DFT results

We ran DFT-LDA on MgMnSe2 (P-4m2) and found that its net spin moment is 1.25 μB/atom. We ran HSE06 hybrid DFT on Au3Ni4In2 (C2/m, No. 12) ((001) biaxial strain, ε = -2%) and found that its V/N is 14.6 Å³/atom. We ran GGA-PBEsol on TaFe3 (Fm-3m) and found that its ΔEf is -0.13 eV atom⁻¹. We ran r2SCAN+D3(BJ) on C6Al2Cl10N2S4 (P-1, No. 2) (3 GPa) (remark: doubtful) and found that its me* is 2.27 m_e. We ran r2SCAN-L on V4N3 (R-3m, No. 166) (using the Ti4N3 cell parameters) and found that its DOS near EF (about ±0.2 eV) is 0.752 states/eV per atom. When TaC (P63/mmc, No. 194) is calculated with GGA-PBEsol, the DOS near EF (about ±0.2 eV) is 0.419 states/eV per atom and the average Fermi velocity is 6.388 10⁵ m/s. We ran r2SCAN meta-GGA on Ba2UZnO6 (Fm-3m) (+1.5% biaxial strain in the (001) plane) and found that its density is 7.455 g/cm3, its ⟨dNN⟩ is 2.252 Å, its shortest Zn–X distance (X in the first shell) is 2.054 Å, its distance from Zn to its farthest first-shell neighbor is 2.176 Å and its lattice strain Δd/d0 of the (001) planes is -1.588 %. We ran GGA-PBEsol on Au2CuAsO4 (P1, No. 1) and found that its V/N is 14.5 Å³/atom. When VMoPt4 (Pmmm, No. 47) is calculated with GGA-PBEsol, the DOS near EF (about ±0.2 eV) is 0.661 states/eV per atom. We ran GGA-PBEsol on UCo2 (Fd-3m, No. 227) and found that its ΔEf is -0.26 eV atom⁻¹. When LaZnSi2 (P21/m, No. 11) (under uniaxial strain of +1.5% in the [100] direction, other dimensions fixed) is calculated with GGA-PBEsol, the DOS near EF (about ±0.2 eV) is 0.364 states/eV per atom, the E_strain is 1.575 meV atom⁻¹ and the applied uniaxial stress (σ > 0 for tension) is 1.694 GPa. We ran r2SCAN meta-GGA on CrFe5Pd2 (I4/mmm, No. 139) (remark: doubtful: the cells may be in different spin or electronic states, so their differences needn't come from the stated change) and found that its DOS near EF (about ±0.2 eV) is 0.469 states/eV per atom, its spin polarization near the Fermi level is 6.59 %, its largest local spin magnetic moment μ_spin is 3.189 μB and its orbital magnetic moment of the most magnetic element is -0.026 μB. We ran r2SCAN meta-GGA on HfCoSi (Pnma, No. 62) (shear strain of +3.6% between the [001] and [100] directions) and found that its ⟨dNN⟩ is 2.435 Å, its shortest Co–X distance (X in the first shell) is 2.311 Å and its distance from Co to its farthest first-shell neighbor is 2.474 Å. We ran GGA-PBEsol on Y6NbS12 (R-3, No. 148) and found that its DOS near EF (about ±0.4 eV) is 0.458 states/eV per atom. We ran OFR2 on SbInPAs (R3m) (at 1 GPa) and found that its DOS near EF (about ±0.2 eV) is 0.170 states/eV per atom and its average Fermi velocity is 4.424 10⁵ m/s. We ran PET-OMat-S (machine-learned potential) on 1T-PdSe2 (-1% strain applied along the [1-100] axis) and found that its V/N is 20.7 Å³/atom. In the lab, unstrained PdSe2 (Pbca) shows a volume of 21.20 Å³/atom (diffraction). We ran HSE06 hybrid DFT on FeSbO4 (I41md, No. 109) and found that its cell length a is 6.543 Å, its unit cell dimension c is 6.163 Å, its density is 6.082 g/cm3, its ⟨dNN⟩ is 1.970 Å, its shortest Fe–X distance (X in the first shell) is 1.983 Å and its distance from Fe to its farthest first-shell neighbor is 2.076 Å. As measured, FeSbO4 (rutile, P42/mnm) has a density of 6 g/cm³ (powder). We ran PET-OMat-S (machine-learned potential) on UPt4Au (F-43m) and found that its Voigt–Reuss–Hill shear modulus is 89.36 GPa, its E_Hill is 232.4 GPa, its second-order elastic constant C11 is 280.6 GPa, its second-order elastic constant C12 is 151.1 GPa, its second-order elastic constant C44 is 110.8 GPa and its Poisson's ratio (Hill) is 0.301. We ran r2SCAN meta-GGA on Bi2InS4I (C2/m, No. 12) ((001) biaxial strain, ε = +3%) and found that its V/N is 28.9 Å³/atom. We ran GGA-PBEsol on Rb2VCl2Br4 (I4/mmm, No. 139) (parallel spins) and found that its net spin moment is 0.11 μB/atom. We ran GGA-PBEsol on Y2TaAs3O (Immm, No. 71) and found that its Debye temperature ΘD from the average sound velocity is 295.5 K. When CsRbNiC2 (P-6m2) is calculated with GGA-PBEsol, the K0 is 35 GPa. We ran PET-OMat-S (machine-learned potential) on TiNi2Al5 (I4/mmm, No. 139) (remark: without LO-TO splitting) and found that its ω_max(Γ) is 359 cm⁻¹. We ran GGA-PBEsol on In2BiSe (Cmmm, No. 65) and found that its cell length a is 6.017 Å, its unit cell dimension b is 6.048 Å, its unit cell dimension c is 5.991 Å, its density is 7.885 g/cm3 and its ⟨dNN⟩ is 2.996 Å. When PtRuF6 (P312, No. 149) is calculated with r2SCAN meta-GGA, the V/N is 11.9 Å³/atom. We ran MN15-L on LaFeSi (P4/nmm, No. 129) and found that its DOS near EF (about ±0.2 eV) is 0.915 states/eV per atom. We ran r2SCAN meta-GGA on CaRuCuSi2 (I-4m2, No. 119) and found that its DOS near EF (about ±0.2 eV) is 0.521 states/eV per atom. When Zr2FeRh (Cmmm, No. 65) is calculated with MACE-MPA-0 (machine-learned potential) (remark: without LO-TO splitting), the ω_max(Γ) is 221 cm⁻¹. We ran HSE06+D3 on SnGeS2Se2 (Cm, No. 8) and found that its cell length a is 13.80 Å, its unit cell dimension b is 3.613 Å, its unit cell dimension c is 6.266 Å, its density is 4.916 g/cm3, its ⟨dNN⟩ is 2.492 Å and its lattice angle β of the conventional cell is 116.6 deg. We ran r2SCAN meta-GGA on NiIr2Se4 (C2/m, No. 12) (-2.4% strain applied along the [001] axis) and found that its distance from Ir to its farthest first-shell neighbor is 2.808 Å. When VSi4C4Sn (Cm) is calculated with SevenNet-0 (machine-learned potential), the lowest Γ-point phonon frequency excluding acoustic modes (imaginary reported as negative) is 100.8 cm⁻¹. When C7H6N4S (P-1, No. 2) (0.5 GPa) is calculated with r2SCAN+D3(BJ), the cell length a is 3.746 Å, the unit cell dimension b is 8.495 Å, the density is 1.607 g/cm3, the ⟨dNN⟩ is 1.227 Å, the shortest C–X distance (X in the first shell) is 1.087 Å and the distance from C to its farthest first-shell neighbor is 1.482 Å.